Computed values

* AlCuS₂ [R3̄m, rhombohedral]: DFT-HSE06 calculated band gap 2.55 eV; vs experimental value: AlCuS2 (I-42d): band gap = 3.5 eV (optical absorption and thermoreflectance)
* alpha-quartz GeO2 [P3121], -0.75% uniaxial strain along [1-100]: ωB97X calculated band gap 10.55 eV; vs experimental value: unstrained GeO2 (hexagonal, quartz type, P3121): band gap = 6.6 eV
* TaNb2Ni2Al7 [Cm], at 8 GPa: AM05 calculated band gap 0.00 eV
* SrNi₂P₂ [I4/mmm, tetragonal], +2.4% biaxial strain in the (110) plane: DFT-HSE06 calculated band gap 0.00 eV; vs experimental value: unstrained SrNi2P2 (phase not stated): band gap = 0 eV (a metal, no gap)
* Rb₂CdGeSe₄ [I4̄, tetragonal], I-4 order with 33% unlike pairs: PBEsol0 calculated band gap 2.15 eV
* C₂H₆Se₆ [P2₁/c, monoclinic], at 4 GPa: r2SCAN+D3(BJ) calculated band gap 0.00 eV
* LuAlH₆ [R3̄m, rhombohedral]: DD-r2SCANH calculated band gap 3.26 eV
* lacunar spinel Nb₄GaS₈: vdW-DF-cx calculated band gap 0.00 eV; vs experimental value: band gap = 0.13 eV (cubic lacunar spinel, single crystal, 300 K, infrared reflectivity)
* ScFeC₂ [Amm2, orthorhombic], on the lattice of ErFeC2: SOGGA11 calculated band gap 0.00 eV
* xenon [P6₃/mmc, hexagonal]: GW (G₀W₀@PBEsol) calculated band gap 9.43 eV; vs experimental value: Xe (solid): band gap = 9.3 eV (at normal density)
* Y₂SeO₆ [I4̄2m, tetragonal]: evGW@r2SCAN calculated band gap 7.35 eV
* RhSn₂ [Cmce, orthorhombic], +2% biaxial strain in the (010) plane, other dimensions held: HSE12 calculated band gap 0.00 eV; vs experimental value: unstrained RhSn2 (C16, I4/mcm): band gap = 0 eV (a metal, no gap)
* Hf₂SSe₃ [P3m1, trigonal], -2% biaxial strain in the (0001) plane: rev-vdW-DF2 (remark: doubtful: the gap is so narrow that the bands may be crossed or inverted) calculated band gap 0.02 eV; vs experimental value: unstrained Hf2SSe3 (alloy, P-3m1): band gap = 1.35 eV (300 K, optical absorption edge)
* C₂H₅O₃Re [P2₁/c, monoclinic], at 1.5 GPa: B1WC calculated band gap 4.96 eV
* Ni₄InSn₂Sb [Pmm2, orthorhombic], on the lattice of Au4InSn2Sb: DFT-HSE06 calculated band gap 0.00 eV
* C₂F₆Se [P2₁/m, monoclinic]: GW (G₀W₀@HSE06) calculated band gap 6.68 eV
* V₂Mn₃Al [P4/mmm, tetragonal]: vdW-DF-C09 (remark: doubtful) calculated band gap 0.00 eV
* Cu6In2SnSb [Pmm2], on the lattice of Ni6In2SnSb: DFT-PBEsol calculated band gap 0.00 eV
* ilmenite-type ZnSnO3 [R-3]: DD-RSH-CAM calculated band gap 4.36 eV; vs experimental value: band gap = 3.7 eV (powder, optical absorption)
* Na₃Nb₂S₁₁ [C2/c, monoclinic]: DSH calculated band gap 2.70 eV
* MgLa3Fe [Pm-3m]: DFT-HSE06 calculated band gap 0.00 eV
* Zn3S2Se [P63mc], at 2 GPa: GW (G₀W₀@r2SCAN) calculated band gap 3.18 eV
* CuCd₂ScTe₄ [Ama2, orthorhombic]: B3PW91 calculated band gap 2.14 eV
* Bi₅SbS₄Te₅ [P3m1, trigonal], +2% biaxial strain in the (0001) plane: r2SCAN0 calculated band gap 1.32 eV
* TiNb₁₅ [Pm3̄m, cubic], +1.6% biaxial strain in the (110) plane: HISS calculated band gap 0.00 eV
* CuSnOS [P4/nmm], on the lattice of CuGeOS: PBEsol+DMFT calculated band gap 0.00 eV
* Na₃MnO₄ [I4̄2m, tetragonal]: DD-RSH-CAM calculated band gap 5.87 eV
* Pt₄GeS₅ [R3̄m, rhombohedral]: r2SCAN+SOC calculated band gap 0.00 eV
* Mn₂Pd₃Al [P4mm, tetragonal], spins ferromagnetic: DFT-r2SCAN calculated band gap 0.00 eV
* HfGeO4 [I-4m2], on the lattice of TiGeO4: evGW0@r2SCAN calculated band gap 6.71 eV
* Co2NiCu [P21/m]: DFT-PBEsol calculated band gap 0.00 eV
* Hf11Mo [Immm]: DFT-PBEsol calculated band gap 0.00 eV